First-principles data

PBEsol gives Zn2HfSnO6 [#146] (+2.4% biaxial strain in the (11-20) plane, other dimensions held) an energy relative to the unstrained cell of 12.77 meV/atom and a mean in-plane stress, positive in tension of 5.987 GPa. PBE+D3(BJ) predicts that antimony telluride [#62] has a longest distance from Te to its first shell of neighbours of 3.275 Å. PBEsol gives β-CdAu a volume of 18 Å³/atom. Measurements on it find a volume of 18.30 Å³/atom (diffraction). PBEsol predicts that Ru2NiAl [#225] (at 4 GPa) has a volume of 12 Å³/atom. r²SCAN predicts that Sc2InN3 [#164] (+2% uniaxial strain along [0001]) has a hole mass (harmonic mean over directions) of 0.423 m_e, an energy relative to the unstrained cell of 5.364 meV/atom and a uniaxial stress, positive in tension of 7.326 GPa. MACE-MPA-0 (machine-learned potential) predicts that Cd2ZnN2 [I4/mmm] has a bulk modulus of 104 GPa. HSE06 gives lithium chromium oxide [#12] a largest spin moment on one atom of 2.454 μB. When LiCrO2 (R-3m) is measured, the ordered moment is 2.68 μB (for Cr, give or take 0.13). MACE-MPA-0 (machine-learned potential) predicts that fcc cobalt monohydride (remark: without LO-TO splitting) has a highest zone-center phonon frequency of 669 cm-1. PBE predicts that karrooite (magnesium dititanate) [#63] (remark: doubtful) has a mean electron effective mass of 1.85 m_e. PBE predicts that CoPd [#12] (+1% biaxial strain in the (100) plane) has a lattice constant a of 8.874 Å, a lattice constant b of 2.708 Å, a lattice constant c of 4.617 Å, a density of 10.17 g/cm³, a mean distance to the nearest neighbour of 2.547 Å and a shortest distance from Co to its first shell of neighbours of 2.470 Å. PBEsol predicts that Cd3Se3O10 [#4] (-4.5% biaxial strain in the (010) plane, other dimensions held) has a mean distance to the nearest neighbour of 1.790 Å, a shortest distance from O to its first shell of neighbours of 1.649 Å and a longest distance from O to its first shell of neighbours of 1.763 Å. PET-OMAD-S+D3(BJ) (machine-learned potential) predicts that ZnPb3O4 [#99] (+1% uniaxial strain along [100]) has an energy relative to the unstrained cell of 0.018 meV/atom and a uniaxial stress, positive in tension of 0.037 GPa.